{"formula": "tetragonal BaSrOS", "sg": "P4/mmm", "xc": "GGA-PBE", "softest optical mode frequency at q = 0 (negative if unstable) [cm⁻¹]": -163.9}
{"formula": "NiAs-type NiTe", "case": "[0001] axis strained uniaxially by -1%", "xc": "GGA-PBEsol", "softest optical mode frequency at q = 0 (negative if unstable) [cm⁻¹]": 97.88}
{"formula": "rhombohedral Mn2Fe4CdPb", "sg": "R-3m", "xc": "MACE-MPA-0 (machine-learned potential)", "softest optical mode frequency at q = 0 (negative if unstable) [cm⁻¹]": 56.84}
{"formula": "trigonal ordered Sn0.5Si0.5C", "sg": "P3m1", "xc": "GGA-PBEsol", "softest optical mode frequency at q = 0 (negative if unstable) [cm⁻¹]": 165.9, "⟨ε∞⟩": 8.339, "orientationally averaged refractive index in the long-wavelength limit": 2.888, "birefringence n∥ − n⊥ relative to the optic axis": 0.149}
{"formula": "Ag2PdO2", "sg": "Immm", "xc": "PET-OMat-S (machine-learned potential)", "softest optical mode frequency at q = 0 (negative if unstable) [cm⁻¹]": 39.90}
{"formula": "β-InSe", "sg": "P63/mmc", "case": "+1.6% biaxial strain in the (0001) plane", "xc": "MACE-MPA-0+D3(BJ) (machine-learned potential)", "softest optical mode frequency at q = 0 (negative if unstable) [cm⁻¹]": 17.01}
{"formula": "hexagonal TaB2", "xc": "r²SCAN", "softest optical mode frequency at q = 0 (negative if unstable) [cm⁻¹]": 405.5}
{"formula": "Zr4Nb2CN5", "sg": "Pm", "xc": "SevenNet-l3i5 (machine-learned potential)", "softest optical mode frequency at q = 0 (negative if unstable) [cm⁻¹]": 100.9}
{"formula": "4H-Ge", "xc": "GFN1-xTB (tight binding)", "softest optical mode frequency at q = 0 (negative if unstable) [cm⁻¹]": 41.98}
{"formula": "tetragonal LiSrGaP2", "sg": "I-4m2", "case": "[110] axis strained uniaxially by +2%", "xc": "WC", "softest optical mode frequency at q = 0 (negative if unstable) [cm⁻¹]": 68.96}
{"formula": "w-BN", "sg": "P63mc", "case": "-3% biaxial strain in the (10-10) plane", "xc": "r²SCAN", "softest optical mode frequency at q = 0 (negative if unstable) [cm⁻¹]": 488.1}
{"formula": "Ruddlesden-Popper Ba2PbO4", "sg": "I4/mmm", "xc": "vdW-DF-C09", "softest optical mode frequency at q = 0 (negative if unstable) [cm⁻¹]": 72.57}
{"formula": "WTe2", "case": "sheet", "xc": "GGA-PBEsol", "softest optical mode frequency at q = 0 (negative if unstable) [cm⁻¹]": 121.9}
{"formula": "monoclinic ordered Ge0.6Sn0.4Te", "sg": "C2/m", "xc": "PET-MAD-S 1.6 (machine-learned potential)", "softest optical mode frequency at q = 0 (negative if unstable) [cm⁻¹]": -89.15}
{"formula": "cubic ordered Sn0.375Si0.625", "sg": "P-43m", "case": "[111] axis strained uniaxially by -1.2%", "xc": "GFN1-xTB (tight binding)", "softest optical mode frequency at q = 0 (negative if unstable) [cm⁻¹]": 25.45}
{"formula": "tetragonal PbZrO3", "sg": "P4mm", "case": "fixed PbTiO3 cell", "xc": "GGA-PBEsol", "softest optical mode frequency at q = 0 (negative if unstable) [cm⁻¹]": 57.12}
{"formula": "trigonal HgZnSSe", "sg": "P3m1", "case": "ε_biax = -0.8% in the (0001) plane", "xc": "PET-MAD-S 1.6 (machine-learned potential)", "softest optical mode frequency at q = 0 (negative if unstable) [cm⁻¹]": 17.02}
{"formula": "monoclinic Ta2W2MoN5", "sg": "C2", "xc": "PET-OMat-S (machine-learned potential)", "softest optical mode frequency at q = 0 (negative if unstable) [cm⁻¹]": 142.5}
{"formula": "cubic WO3", "sg": "Pm-3m", "case": "ε_biax = -1% in the (110) plane", "xc": "GGA-PBE", "softest optical mode frequency at q = 0 (negative if unstable) [cm⁻¹]": -291.7}
{"formula": "CuInSe2", "sg": "P-4m2", "case": "at 0.5 GPa", "xc": "vdW-DF2", "softest optical mode frequency at q = 0 (negative if unstable) [cm⁻¹]": 46.91}
{"formula": "trigonal Ga4PAs2Sb", "sg": "P3m1", "xc": "GGA-PBEsol", "softest optical mode frequency at q = 0 (negative if unstable) [cm⁻¹]": 39.66}
{"formula": "AgIn", "sg": "C2/m", "case": "-2.4% biaxial strain in the (001) plane", "xc": "GGA-PBEsol", "softest optical mode frequency at q = 0 (negative if unstable) [cm⁻¹]": 64.45}
{"formula": "sulvanite-type Cu3TaS4", "sg": "P-43m", "xc": "GGA-PBE", "softest optical mode frequency at q = 0 (negative if unstable) [cm⁻¹]": 89.42, "⟨ε∞⟩": 5.962, "orientationally averaged refractive index in the long-wavelength limit": 2.442, "birefringence n∥ − n⊥ relative to the optic axis": 0.000, "lab value": "Cu3TaS4 (P-43m): refractive index = 2.45 (film, at 477 nm, optical interference fringes)"}
{"formula": "hexagonal ordered Hg0.5Zn0.5S", "sg": "P63mc", "xc": "Stillinger-Weber (force field)", "softest optical mode frequency at q = 0 (negative if unstable) [cm⁻¹]": 38.93}
{"formula": "tetragonal AuZr2", "sg": "I4/mmm", "case": "fixed CuZr2 cell", "xc": "EAM (force field)", "remark": "doubtful: it relaxed to a cell whose proportions differ from the given one's by over 8%", "softest optical mode frequency at q = 0 (negative if unstable) [cm⁻¹]": 154.2}
{"formula": "cubic Au3Cd", "sg": "Pm-3m", "xc": "PET-OMat-S (machine-learned potential)", "softest optical mode frequency at q = 0 (negative if unstable) [cm⁻¹]": 62.11}
{"formula": "hexagonal WHfSi2", "sg": "P-6m2", "case": "fixed WTiSi2 cell", "xc": "r²SCAN", "softest optical mode frequency at q = 0 (negative if unstable) [cm⁻¹]": 122.3}
{"formula": "hcp Cd", "case": "external pressure of 6 GPa", "xc": "LDA", "softest optical mode frequency at q = 0 (negative if unstable) [cm⁻¹]": 52.83}
{"formula": "rhombohedral graphite (C)", "sg": "R-3m", "case": "ε_biax = -1% in the (0001) plane", "xc": "r²SCAN+rVV10", "softest optical mode frequency at q = 0 (negative if unstable) [cm⁻¹]": 876.0}
{"formula": "rhombohedral Na2TaNbO6", "sg": "R3", "xc": "MACE-MPA-0 (machine-learned potential)", "softest optical mode frequency at q = 0 (negative if unstable) [cm⁻¹]": 89.15}
{"formula": "HfNiSi", "sg": "F-43m", "xc": "GGA-PBE", "softest optical mode frequency at q = 0 (negative if unstable) [cm⁻¹]": 234.2}
{"formula": "orthorhombic PtTiSi2", "sg": "Pmn21", "xc": "PET-OMat-S (machine-learned potential)", "softest optical mode frequency at q = 0 (negative if unstable) [cm⁻¹]": 83.75}